crystal  space group  case  theory  remark  result  measured
Y3PdNiCuAl3  P3  -  vdW-DF-cx  -  DOS within ~0.4 eV of EF 0.701 states/eV per atom  -
monoclinic Sc2Ta3C4  No. 12  (001) slab, 20.6 Å film  HSE12  -  vacuum work function 2.56 eV  -
monoclinic CoCu7  No. 11  -  HSEsol  -  DOS within ~0.4 eV of EF 0.224 states/eV per atom; spin polarization near EF -6.34 %; maximum atom-resolved spin moment 2.162 Bohr magnetons  -
monoclinic ordered Cd0.4Hg0.4Zn0.2S  No. 8  (010) slab, 6.1 Å film  HSE12s  -  calculated lowest direct band-gap energy E_dir 2.414 eV  -
trigonal SnSi5  No. 156  neutral Si_Sn center (site 2 of 2), 36-atom cell, Sn-rich  DFT-LDA  doubtful: it includes the strain energy of another functional's geometry  formation energy -0.69 eV  -
hexagonal SrCuZn  No. 189  -  WC  -  calculated band gap 0.00 eV  -
NaGeCl3  R3c  neutral Na vacancy, 30-atom cell  DFT (r2SCAN)  -  average outward breathing displacement of the defect's nearest neighbours 0.217 Å; largest atomic shift in the host crystal 0.610 Å  -
cubic Mg3VO4  No. 221  Mo_V center, 1 in 4  LAK  -  total magnetization of the cell 0.999 Bohr magnetons; maximum atom-resolved spin moment 2.588 Bohr magnetons  -
cubic PbNbO3  No. 221  neutral V_Pb center, 40-atom cell  DFT (PBEsol)  -  DOS within ~0.4 eV of EF 0.317 states/eV per atom  -
tetragonal TaFePt14  No. 123  neutral V_Pt center (site 1 of 5), 32-atom cell  DFT (PBEsol)  -  DOS within ~0.4 eV of EF 1.037 states/eV per atom; spin polarization near EF -4.73 %; total magnetization of the cell 9.197 Bohr magnetons; maximum atom-resolved spin moment 3.364 Bohr magnetons  -
monoclinic CoFe2Se4  No. 12  (010) slab, 6.9 Å film  SevenNet-l3i5 (machine-learned potential)  -  E_surf 0.50 J/m^2  -
triclinic SrI4  No. 2  neutral V_I center (next to 2 I and 1 Sr), 30-atom cell, Sr-rich  DFT (PBEsol)  -  formation energy -0.14 eV  -
orthorhombic Al2BiSbO8  No. 65  neutral Sb_Al center, 24-atom cell  hybrid DFT (HSE06)  doubtful  calculated largest gap near EF 1.054 eV  -
trigonal Mg3IrCu2  No. 164  (10-10) slab, 7.6 Å film  DFT (r2SCAN)  doubtful  DOS within ~0.2 eV of EF 0.328 states/eV per atom  -
rhombohedral Ta2RhC  No. 166  Nb_Ta center, 1 in 14  mBEEF  -  DOS within ~0.4 eV of EF 0.538 states/eV per atom  -
In2S3  Fddd  -  DFT (PBEsol)  -  mean atomic volume 22.6 Å³ per atom  In2S3 (R-3c): volume = 21.83 Å³/atom (diffraction)